DFT results

Within optB88-vdW, strontianite (SrCO3) in Pnma is found to have a length of lattice vector a of 5.984 Å, a lattice constant b of 5.134 Å and a lattice parameter c of 8.424 Å. As measured, it has a = 6.027, b = 5.107, c = 8.414 Å (diffraction, on the paper's own axes).